DFT results

GaAl4As5 (space group I-4) / PBEsol / volume 23 Å^3/atom
vacancy-ordered double perovskite Rb2TeCl6 / SevenNet-l3i5 (machine-learned potential) / volume 33 Å^3/atom; vs experiment: volume = 29.66 Å³/atom (diffraction)
rock-salt SrTe (space group Fm-3m) / PET-OMat-S+D3(BJ) (machine-learned potential) / volume 36 Å^3/atom
Ta2SeS3 (space group P3m1) / PBE+D3(BJ) / volume 19 Å^3/atom